Simulation summary

TlCuThSe$_3$ (Cmcm) by HSE06 => mean atomic volume 28.1 Å^3/atom [lab value: volume = 26.79 Å³/atom (100 K, diffraction)]
Ba$_2$Sr$_2$Co$_2$Fe$_2$O$_9$ (P4/mmm) by r2SCAN => maximum magnetic moment on an individual atom 3.54 Bohr magnetons, net magnetization 0.00 T
TlFeS2 (C2/m) by PBE => net magnetization 0.00 μ_B/atom
CaO6 (I41/amd) by r2SCAN => maximum magnetic moment on an individual atom 0.31 Bohr magnetons, net magnetization 0.00 T, ferromagnetic stabilization energy relative to the lowest competing magnetic order -4 meV per magnetic atom
VSi$_2$O$_6$ (C2/m) by r2SCAN+rVV10 (remark: the magnetic order is undecided) => maximum magnetic moment on an individual atom 0.87 Bohr magnetons, net magnetization 0.11 T, ferromagnetic stabilization energy relative to the lowest competing magnetic order 0.0 meV per magnetic atom
Li$_4$Ni$_3$Fe$_4$O$_{11}$ (P1) by r2SCAN+U => maximum magnetic moment on an individual atom 3.96 Bohr magnetons, net magnetization 0.00 T, ferromagnetic stabilization energy relative to the lowest competing magnetic order -89 meV per magnetic atom
CuMg$_2$Mn$_3$O$_8$ (Cm) by r2SCAN => mean atomic volume 10.3 Å^3/atom
FeNbCl$_6$ (C2) by r2SCAN+U => calculated energy gap 0.65 eV
barium fluorosilicate (R$\bar{3}$) by r2SCAN+rVV10 => calculated smallest direct gap 9.05 eV
AgCuO$_2$ (R3) by r2SCAN => mean atomic volume 14.3 Å^3/atom [lab value: AgCuO2 (R-3m): volume = 12.39 Å³/atom (diffraction)]
TlYS$_2$ (P6$_3$/mmc) by HSE06 => calculated energy gap 2.06 eV
Na(H$_2$SO$_4$)(HSO$_4$) (P1) by r2SCAN+rVV10 => crystallographic density D$_x$ 2.28 g/cm³, energy above the convex hull of competing phases 22 meV/atom, cohesive energy E$_c$ 4.07 eV atom⁻¹
cesium hexachlorotantalate (F$\bar{4}$3m) by r2SCAN => crystallographic density D$_x$ 3.14 g/cm³, energy above the convex hull of competing phases 12 meV/atom, cohesive energy E$_c$ 3.90 eV atom⁻¹
AgCoF$_5$ (C2/c) by r2SCAN+U => crystallographic density D$_x$ 4.93 g/cm³
Cs2EuAlO4 (I-4) by r2SCAN => formation energy per atom -2.52 eV atom⁻¹
UCoNiSi$_2$ (P4/nmm) by r2SCAN => formation energy per atom -0.66 eV atom⁻¹
LaCuMgTe$_3$ (Cmcm) by r2SCAN+rVV10 => bulk modulus 54 GPa
LiFe2F6 (P1) by r2SCAN+U => formation energy per atom -2.71 eV atom⁻¹
K2FeIO6 (R-3m) by HSE06 => formation energy per atom -1.11 eV atom⁻¹
NbSe$_2$Br$_2$ (P$\bar{1}$) by HSE06+D3 => formation energy per atom -0.86 eV atom⁻¹
Ta$_{10}$Ni$_3$Ge$_3$ (Fmm2) by r2SCAN => formation energy per atom -0.33 eV atom⁻¹
thallium oxychloride (Pmmn) by rev-vdW-DF2 => mean atomic volume 21.5 Å^3/atom
ZrFe$_2$P$_2$ (Pnma) by r2SCAN => mean atomic volume 12.6 Å^3/atom
RbCoO$_2$ (I$\bar{4}$2d) by r2SCAN => formation energy per atom -1.43 eV atom⁻¹
potassium plumbate (Cmc2$_1$) by r2SCAN => crystallographic density D$_x$ 4.97 g/cm³, energy above the convex hull of competing phases 29 meV/atom, cohesive energy E$_c$ 3.55 eV atom⁻¹
chalcopyrite silver aluminum telluride by r2SCAN+rVV10 => shear modulus 17 GPa, elastic modulus 46 GPa
Re3Ga2B2 (Cmmm), no spin by PBE => mean atomic volume 12.0 Å^3/atom
SrLaCrO$_4$ (I4mm) by PBE => net magnetization 0.00 μ_B/atom
KFeO2 (R-3m) by r2SCAN+U => mean atomic volume 12.5 Å^3/atom [lab value: KFeO2 (Pbca): volume = 15.55 Å³/atom (diffraction)]
Li$_4$Cr$_2$TcO$_7$ (P$\bar{1}$) by r2SCAN+rVV10 => formation energy per atom -2.25 eV atom⁻¹
C$_5$H$_5$NBrCl (P2$_1$/m) by r2SCAN+D4 => mean atomic volume 12.6 Å^3/atom [lab value: volume = 13.26 Å³/atom (295 K, diffraction)]
RbHgInF6 (Pmmm) by r2SCAN+rVV10 => net magnetization 0.00 μ_B/atom